{"compound": "Cs2AuAs", "space_group": "Cmcm", "method": "DFT (PBEsol)", "harmonic mean of the directional hole effective masses [m_0]": 0.826, "G_VRH [GPa]": 6.08, "E_VRH [GPa]": 16.36, "Poisson's ratio (Voigt–Reuss–Hill average)": 0.346, "polycrystalline P-wave velocity [km s⁻¹]": 2.019}
{"compound": "KAgC2N2", "space_group": "R-3m", "system": "-3% uniaxial strain along [1-100], other dimensions held", "method": "DFT (r2SCAN)", "harmonic mean of the directional hole effective masses [m_0]": 2.522, "strain-induced change in total energy [meV atom⁻¹]": 1.368, "stress along the uniaxial loading direction (positive for tension) [GPa]": -0.363}
{"compound": "Bi₂O₂Se", "space_group": "I4/mmm", "system": "-2.4% uniaxial strain along [100], other dimensions held", "method": "DFT (PBEsol)", "harmonic mean of the directional hole effective masses [m_0]": 0.455, "strain-induced change in total energy [meV atom⁻¹]": 5.944, "stress along the uniaxial loading direction (positive for tension) [GPa]": -4.161, "measured": "unstrained Bi2O2Se (I4/mmm): hole mass = 2.41 m_e (single crystal, longitudinal, ARPES)"}
{"compound": "Si₂GeC₃", "space_group": "Cm", "system": "+0.8% biaxial strain in the (100) plane", "method": "DFT (PBEsol)", "harmonic mean of the directional hole effective masses [m_0]": 0.631, "strain-induced change in total energy [meV atom⁻¹]": 2.086, "mean in-plane normal stress in the tension-positive convention [GPa]": 4.339}
{"compound": "Ba3Ti2O7", "space_group": "Imm2", "method": "DFT (PBEsol)", "remark": "doubtful", "harmonic mean of the directional hole effective masses [m_0]": 6.053}
{"compound": "BeAg₂GeS₄", "space_group": "I4̄2m", "method": "DFT-LDA", "remark": "doubtful", "harmonic mean of the directional hole effective masses [m_0]": 0.313}
{"compound": "Cs₂KHfOF₅", "space_group": "I4mm", "method": "MS2", "remark": "doubtful", "harmonic mean of the directional hole effective masses [m_0]": 3.952}
{"compound": "BiGaO₃", "space_group": "R3̄c", "method": "DFT (r2SCAN)", "harmonic mean of the directional hole effective masses [m_0]": 0.981}